First-principles data

According to vdW-DF-C09, LaFeO3 (Imma) has a maximum site-projected spin moment of 3.612 μB. In the lab, LaFeO3 (orthorhombic perovskite, Pnma) shows an ordered moment of 4.6 μB (for Fe).
At the LDA+U level, monoclinic FeNbO4 (P2/c) shows a maximum site-projected spin moment of 4.202 μB.
At the r2SCAN level, tetragonal TiFeLaBaO6 (I-4) (remark: not the ground state) shows a maximum site-projected spin moment of 4.085 μB and a median optical transition energy of 6.398 eV.
At the LDA level, monoclinic Mn6S4SeTe (Cm) (in the unit cell of Cd6S4SeTe) shows a maximum site-projected spin moment of 4.755 μB.
At the HSE06 level, orthorhombic Cu3MoS4 (Imm2) shows a maximum site-projected spin moment of 0.673 μB.
At the HSE06 level, tetragonal MnK2Cl4Br2 (I4/mmm) (+2.4% strain applied along the [001] axis) shows a maximum site-projected spin moment of 3.127 μB.
At the PBEsol level, rhombohedral FeRuMg2O6 (R3) (R3 ordering, 54% unlike pairs) (remark: doubtful) shows a maximum site-projected spin moment of 3.699 μB and an E − E(R3 order, 100% unlike pairs) of 21.42 meV atom⁻¹.
According to PBEsol, rhombohedral Ni2Np (R-3m) (+0.5% strain applied along the [0001] axis) (remark: doubtful: the result may have an error that comes from the set-up or the analysis) has a maximum site-projected spin moment of 2.973 μB.
According to HSE06, rhombohedral ordered MnClBr0.5I0.5 (R3m) (-0.5% strain applied along the [0001] axis) has a maximum site-projected spin moment of 4.582 μB.
At the HSE12 level, InCr4NiSe8 (F-43m) (remark: doubtful) shows a maximum site-projected spin moment of 3.193 μB.
According to HSE06, monoclinic CrAsSe4 (C2/m) (120-degree spiral spin configuration) has a maximum site-projected spin moment of 2.940 μB.
According to HSE06, cubic Ni2GeO4 (Fd-3m) has a maximum site-projected spin moment of 1.712 μB and a median optical transition energy of 11.35 eV. As measured, it has an ordered moment of 2.2 μB (cubic, for Ni, 4.2 K).
At the TASK level, Ba4NiSbO8 (Cmmm) shows a maximum site-projected spin moment of 1.013 μB.
At the optPBE-vdW level, tetragonal U4Te3O4 (I4/mmm) shows a maximum site-projected spin moment of 2.483 μB.
According to rev-vdW-DF2, H2FeO2 (C2/m) (on the lattice of H2MnO2) has a maximum site-projected spin moment of 3.559 μB. When unstrained H2FeO2 (P-3m1) is measured, the ordered moment is 3.5 μB (for Fe, 10 K, neutron powder diffraction).
According to TASK, CaMnSb2 (P4/nmm) (-1.5% biaxial strain in the (001) plane) has a maximum site-projected spin moment of 4.289 μB.